Calculated properties

[MACE-MPA-0 (machine-learned potential)] FeNiB2 (I-4m2), -4.5% biaxial strain in the (110) plane, other dimensions held: energy difference ΔE with respect to the unstrained lattice = 66.94 meV per atom, direction-averaged in-plane stress σip (positive for tension) = -37.76 GPa
[DFT (PBEsol)] La2 Mg1 O4 (I4/mmm, No. 139), (001) in-plane biaxial strain of +0.8% (remark: doubtful): hole eff. mass (directional harmonic avg.) = 1.752 m₀
[DFT (PBE)] Y4P2Te3 (P-43m) (remark: doubtful: the gap is so narrow that the bands may be crossed or inverted): calculated direct band gap = 0.155 eV
[MACE-MPA-0 (machine-learned potential)] Ge2 In1 O6 Ta1 (P4/mmm, No. 123): lowest Γ-point phonon frequency excluding acoustic modes (imaginary reported as negative) = -292.4 1/cm
[DFT (PBE)] Ga1 In2 Sb3 Se9, 2D slab (remark: doubtful): average electron effective mass = 0.14 m₀
[rev-vdW-DF2] O4 Sc1 Ta1 (P-4m2, No. 115): atomic volume = 10.6 Å³/atom
[PBE+D3] Mg3 O5 Zn2 (I4/mmm, No. 139): atomic volume = 9.6 Å³/atom
[DFT (PBEsol)] bcc Al (remark: doubtful): energy relative to hcp = 71.22 meV per atom
[DFT (PBE)] As4 Ca2 Co1 Pd2 (I4/mmm, No. 139): cell length a = 4.191 angstrom, c = 39.21 angstrom
[r2SCAN meta-GGA] Hf3 N2 O3 (Cmcm, No. 63): average electron effective mass = 1.25 m₀
[DFT-LDA] SnGeBi4Se8, sheet, +2.4% biaxial strain in its plane (remark: doubtful): work function φ = 5.65 eV
[PET-MAD-S 1.6 (machine-learned potential)] HfWO5 (Pc), +4.5% shear strain between [010] and [100]: energy difference ΔE with respect to the unstrained lattice = 4.209 meV per atom, σ_shear = 2.160 GPa
[RPBE] Cr1 Mo1 Si2 (P21, No. 4): DOS near EF (about ±0.2 eV) = 0.928 states/eV per atom
[revPBE] Na1 Zn2 (Fd-3m, No. 227), pressurized to 2.5 GPa (remark: doubtful): DOS near EF (about ±0.2 eV) = 0.302 states/eV per atom
[DFT (PBEsol)] Pb5Se2Te3 (C2/m), -0.5% biaxial strain in the (001) plane: energy difference ΔE with respect to the unstrained lattice = 0.513 meV per atom, direction-averaged in-plane stress σip (positive for tension) = -0.506 GPa
[r2SCAN+D3(BJ)] Sn4S7Te (P3m1): DOS near EF (about ±0.4 eV) = 0.123 states/eV per atom
[PET-OMat-S (machine-learned potential)] NiAl2O4 (Fd-3m) (remark: without LO-TO splitting): highest-frequency Γ mode without LO–TO splitting = 741 1/cm [expt.: NiAl2O4 (alloy, Fd-3m): highest zone-centre phonon = 748 cm⁻¹ (nanostructure, Raman)]
[DFT (PBE)] InGaAlP3 (P3m1), -1% biaxial strain in the (0001) plane: cell length a = 3.958 angstrom, c = 9.885 angstrom, mass per unit volume = 3.769 g cm⁻³, average nearest-neighbor distance ⟨dNN⟩ = 2.406 angstrom, minimum first-shell distance around Al = 2.366 angstrom, maximum first-shell Al–neighbour separation r_max = 2.408 angstrom
[DFT (PBE)] GeSi2O6 (C2), +1.6% uniaxial strain along [001]: calculated E_gap = 4.58 eV
[AM05] SrMg2N2 (P4mm): C33 = 140.2 GPa, C44 = 8.96 GPa, Poisson's ratio (Hill) = 0.315
[DFT (PBEsol)] SnZnSSe (R3m): lowest Γ-point phonon frequency excluding acoustic modes (imaginary reported as negative) = 32.80 1/cm
[PBE+D3(BJ)] MoReSn2S8 (P3m1), -2% biaxial strain in the (0001) plane: atomic volume = 18.9 Å³/atom
[MACE-MPA-0 (machine-learned potential)] antifluorite Li2Se: atomic volume = 18.5 Å³/atom [expt.: volume = 18.05 Å³/atom (diffraction)]
[GW (G0W0@PBE)] F1 Li1 (Fm-3m, No. 225): calculated E_gap = 13.29 eV [expt.: band gap = 13.6 eV (direct)]
[r2SCAN+rVV10] Al1 Ga5 Sb6 (P3m1, No. 156): average electron effective mass = 0.03 m₀
[DFT (PBE)] BiInO3 (Pnma), +1% biaxial strain in the (001) plane: cell length a = 6.157 angstrom, unit-cell parameter b = 8.301 angstrom, c = 5.626 angstrom, mass per unit volume = 8.589 g cm⁻³, average nearest-neighbor distance ⟨dNN⟩ = 2.221 angstrom, minimum first-shell distance around Bi = 2.215 angstrom [expt.: BiInO3 (Pnma): a = 5.955, b = 8.386, c = 5.602 Å (diffraction, on the paper's own axes)]
[SevenNet-l3i5 (machine-learned potential)] Mn2CdZnO4 (P4/mmm) (remark: not the ground state): C44 = 53.26 GPa, Poisson's ratio (Hill) = 0.365, polycrystalline longitudinal elastic wave velocity vl = 5.863 km/s, polycrystalline transverse sound velocity = 2.701 km/s, Debye temperature from elastic wave velocities = 397.8 K
[AM05] Ba3 O9 Sr1 Ta2 (P63/mmc, No. 194): average electron effective mass = 1.30 m₀
[r2SCAN meta-GGA] S3 Se1 W2, 2D slab: calculated E_gap = 1.84 eV
[PET-OMat-S (machine-learned potential)] rutile TiO2 (P42/mnm, No. 136), uniaxial ε_[001] = -2.4%, ε⊥ = 0: energy difference ΔE with respect to the unstrained lattice = 9.310 meV per atom, uniaxial stress (tension positive) = -11.83 GPa
[r2SCAN meta-GGA] Mo (Im-3m, No. 229): total DOS at the Fermi energy = 0.545 states/eV per atom, mean Fermi velocity ⟨vF⟩ = 8.522 10⁵ m/s, VRH shear modulus G = 128.2 GPa, isotropic Young's modulus in the Voigt–Reuss–Hill (VRH) scheme = 332.9 GPa, C11 = 497.0 GPa, C12 = 164.1 GPa [expt.: shear modulus = 125.6 GPa (bcc, polycrystal, 293 K), Young's modulus = 317 GPa (bcc, 293 K), C11 = 460 GPa (bcc, single crystal, 298 K), C12 = 176 GPa (bcc, single crystal, 298 K)]
[SevenNet-0 (machine-learned potential)] Hg2 Se1 Te3 Zn2 (Pm, No. 6): bulk modulus K = 40 GPa